{"formula": "ordered Sr0.2Ca0.8O", "sg": "C2/m", "xc": "r²SCAN0", "calculated VBM–CBM gap [eV]": 6.26}
{"formula": "Li5InS4", "sg": "P2_1/m", "xc": "r²SCANh", "calculated VBM–CBM gap [eV]": 3.67}
{"formula": "beta-Ga2Se3", "sg": "Cc", "xc": "r²SCANh", "calculated VBM–CBM gap [eV]": 2.21, "lab value": "band gap 1.96 eV (β, 300 K, indirect, electroabsorption)"}
{"formula": "BaMn6O12", "sg": "C2/m", "xc": "HSE", "calculated VBM–CBM gap [eV]": 1.86}
{"formula": "NaBeSb", "sg": "P63/mmc", "xc": "HSE", "calculated VBM–CBM gap [eV]": 1.49}
{"formula": "ordered Sr0.5Ca0.5O2", "sg": "C2/m", "xc": "r²SCANh", "calculated VBM–CBM gap [eV]": 4.49}
{"formula": "ZnAlSbTe", "sg": "R3m", "xc": "evGW0", "calculated VBM–CBM gap [eV]": 2.38}
{"formula": "X2-scandium monosilicate", "sg": "C2/c", "xc": "PBE0", "calculated VBM–CBM gap [eV]": 7.22}
{"formula": "LiMgVO4", "sg": "Cmcm", "xc": "r²SCAN+rVV10", "calculated VBM–CBM gap [eV]": 3.77, "lab value": "band gap 3.43 eV (powder, UV-Vis diffuse reflectance)"}
{"formula": "Ti3ON", "sg": "C2/m", "xc": "r²SCAN", "calculated VBM–CBM gap [eV]": 0.00}
{"formula": "NiPt3O6", "sg": "Pbam", "xc": "r²SCAN+U", "calculated VBM–CBM gap [eV]": 0.54}
{"formula": "LaWBO6", "sg": "P21", "xc": "HSE", "calculated VBM–CBM gap [eV]": 5.49}
{"formula": "lead bismuth oxybromide", "sg": "I4mm", "xc": "HSE", "calculated VBM–CBM gap [eV]": 2.69, "lab value": "PbBiO2Br (alloy, I4/mmm): band gap 2.3 eV (absorption edge in diffuse reflectance at ambient pressure)"}
{"formula": "SrTa4O10", "sg": "P1", "xc": "HSE", "calculated VBM–CBM gap [eV]": 1.05}
{"formula": "Na2LaYF8", "sg": "I-4", "xc": "HSE", "calculated VBM–CBM gap [eV]": 9.26}
{"formula": "KBi5S8", "sg": "Cm", "xc": "an optimally tuned hybrid with spin-orbit coupling", "calculated VBM–CBM gap [eV]": 1.11}